Calculations on AgAlO2 in P3m1 (on the lattice of AgGaO2) with MACE-MPA-0 (machine-learned potential) (remark: without LO-TO splitting) yield an ω_max(Γ) of 844 cm^-1. Experimentally, unstrained AgAlO2 (3-layer polytype, R-3m) has a highest zone-centre phonon of 711 cm⁻¹ (powder, Raman). Calculations on HgZn3Se2Te2 in P3m1 with PET-OMAD-S (machine-learned potential) (remark: without LO-TO splitting) yield an ω_max(Γ) of 214 cm^-1.